DFT results

We ran MACE-MPA-0 (machine-learned potential) on monoclinic zinc tin trioxide [C2/m, #12] and found that its average volume per atom is 13 Å3/atom.
We ran SevenNet-l3i5 (machine-learned potential) on orthorhombic aluminum orthotantalate [Pnc2, #30] and found that its average volume per atom is 10 Å3/atom. Experimentally, AlTaO4 (C2/m) has a volume of 11.73 Å³/atom (diffraction).
We ran PBE on ilmenite sodium metabismuthate (at 1.5 GPa) (remark: doubtful) and found that its theoretical minimum direct energy gap is 1.283 eV.
When pyrite-type ruthenium(IV) sulfide is calculated with GW (G₀W₀@PBEsol), the theoretical minimum direct energy gap is 0.885 eV. Experimentally, it has a smallest direct gap of 1.85 eV.